According to DFT-HSE06, Y₂HgO₄ in C2/m, No. 12 has a calculated band gap of 3.85 eV.

According to DFT-HSE06, Ca₇ScTa₃₂O₈₈ in P312, No. 149 has a calculated band gap of 0.00 eV.

According to r2SCAN+U, Sr16RuV7O32 in P4/mmm has a calculated band gap of 0.29 eV.

At the DFT-r2SCAN level, Tb₆C₃Se₂ in C2/m, No. 12 (remark: 4f levels left out) shows a calculated band gap of 0.00 eV.

According to DFT-HSE06, CuMgInTe₃ in P4̄, No. 81 has a calculated band gap of 1.38 eV.

According to r2SCAN+rVV10, HoScO3 in Pnma (remark: 4f levels left out) has a calculated band gap of 5.13 eV. When HoScO3 (Pnma) is measured, the band gap is 5.95 eV (film, ellipsometry).

According to DFT-HSE06, BaCu₂Sb₂ in P4/nmm, No. 129 has a calculated band gap of 0.00 eV.

According to DFT-r2SCAN, La₄RuSi₅O₁₈ in P1, No. 1 has a calculated band gap of 1.19 eV.